r²SCAN gives Hf2NRu [Immm, #71] a lowest optical phonon at the zone centre (negative if imaginary) of 33.68 cm⁻¹.

r²SCAN predicts that C4Mo2NbTi [Pmm2, #25] has a volume of 10.5 Å³ per atom.

HSE predicts that InPtZr6 [Pm-3, #200] has a lowest optical phonon at the zone centre (negative if imaginary) of 85.89 cm⁻¹.

PBEsol+SOC predicts that Ag2AlLaMg [I-4m2, #119] has a density of states within about 0.2 eV of the Fermi level of 0.794 states/eV per atom.

HSE gives MgS2Se2Sn3 [R-3m, #166] a theoretical band gap of 0.00 eV.

vdW-DF-cx predicts that AlInO7Si2 [C2, #5] has a volume of 10.9 Å³ per atom.

r²SCAN gives rock-salt CNb (+5.4% shear deformation between [110] and [001]) a density of states within about 0.2 eV of the Fermi level of 0.355 states/eV per atom, a mean Fermi velocity of 8.247 10⁵ m/s, an energy relative to the unstrained cell of 18.31 meV/atom and a shear stress of 9.794 GPa.

HSE12s gives NbO2Sc6Ta [Fm-3m, #225] a lowest optical phonon at the zone centre (negative if imaginary) of 17.52 cm⁻¹.

GGA-PBEsol predicts that AlAs4In3 [Pmm2, #25] (remark: without LO-TO splitting) has a highest zone-center phonon of 339 cm⁻¹.

GGA-PBEsol gives AlGaIn2S4 [C2, #5] a theoretical smallest direct gap of 0.711 eV.

PBEsol+DMFT gives Al2NiSrZn [I4mm, #107] (using the SrPtZnAl2 cell parameters) a largest lasting moment of a d shell in the paramagnet of 0.056 μB, a largest instantaneous moment of a d shell of 0.928 μB and a mass enhancement of the quasiparticles of 1.093.

r²SCAN predicts that CoPdAgIn [Pmmm] has a lattice constant a of 3.892 Å, a lattice constant b of 3.983 Å, a lattice constant c of 4.151 Å, a density of 10.02 g/cm³, a mean distance to the nearest neighbour of 2.784 Å and a shortest distance from Ag to its first shell of neighbours of 2.784 Å.

r2SCANh gives Hf2O6PbSr [Imm2, #44] (-2% [001] uniaxial strain) a theoretical band gap of 4.71 eV.

TM predicts that Sr2ZrAlO6 [Fm-3m] has a formation energy of -3.09 eV per atom.

r²SCAN gives Pt3V [Pm-3m, #221] (remark: doubtful) a magnetic moment of 0.33 μB per atom. Measurements on Pt3V (Pm-3m) find a saturation moment per atom of 0.0253 μB (Cu3Au type, atomically ordered).

LDA predicts that Cu2S2SiTe [Imm2, #44] has an electron effective mass of 0.27 electron masses.

r²SCAN predicts that In2PSb [R3m, #160] has a formation energy of -0.25 eV per atom.

SCAN predicts that CoITe [Pmmn, #59] (+2.4% [100] uniaxial strain) has a density of states within about 0.2 eV of the Fermi level of 0.307 states/eV per atom.

GGA-PBEsol predicts that Al2GaInN3P [Pm, #6] (remark: without LO-TO splitting) has a highest zone-center phonon of 601 cm⁻¹.

rev-vdW-DF2 predicts that S [C222_1, #20] ((001) biaxial strain, ε = +0.75%) has a volume of 24.3 Å³ per atom. In experiments on unstrained S (Fddd), the volume is 25.76 Å³/atom (298 K, diffraction).

GGA-PBEsol predicts that FeGaPb [F-43m, #216] (remark: not the ground state; without LO-TO splitting) has a highest zone-center phonon of 176 cm⁻¹.

r²SCAN predicts that AgCd2GaTe4 [I-42m] has a lattice constant a of 6.463 Å, a lattice constant c of 12.62 Å, a density of 5.751 g/cm³, a mean distance to the nearest neighbour of 2.711 Å and a mean distance from Cd to its 4 nearest neighbours of 2.831 Å.

AFQMC predicts that AsGaO4 [Cmmm, #65] has a cohesive energy of 4.503 eV/atom.

GGA-PBEsol predicts that BiInS3 [P21/m] (+1.6% biaxial strain in the (010) plane) has a volume of 25.6 Å³ per atom.

GGA-PBEsol predicts that AlBP2 [P-4m2, #115] (-1.5% [110] uniaxial strain) has a volume of 15.6 Å³ per atom.

sX-LDA gives rock-salt GaN [Fm-3m] (-2% uniaxial strain along [001]) a theoretical smallest direct gap of 3.634 eV. In the lab, unstrained GaN (2H, P63mc) shows a band gap of 3.5 eV (2 K, gap at Gamma).

HSE12s predicts that NiZnZr2 [P4/mmm, #123] has a volume of 17.4 Å³ per atom.

GGA-PBEsol predicts that Ge2PtRhTi2 [P-6m2, #187] has a density of 10.15 g/cm³, a mean distance to the nearest neighbour of 2.549 Å, a lattice constant a of 4.325 Å, a lattice constant c of 5.444 Å and a mean distance from the Ge site to its 11 nearest neighbours of 2.727 Å.

LDA predicts that CN2VZr2 [Imm2, #44] has a density of states within about 0.2 eV of the Fermi level of 0.499 states/eV per atom.

LDA gives B2Ni [Pmmn, #59] (remark: doubtful: it includes the strain energy of another functional's geometry) a formation energy of -0.01 eV per atom.

GGA-PBEsol gives CuZnHgBO4 [I-4] a magnetic moment of 0.02 μB per atom.

GGA-PBEsol predicts that Mg4P6SSb12 [I-43m, #217] has a theoretical band gap of 0.00 eV.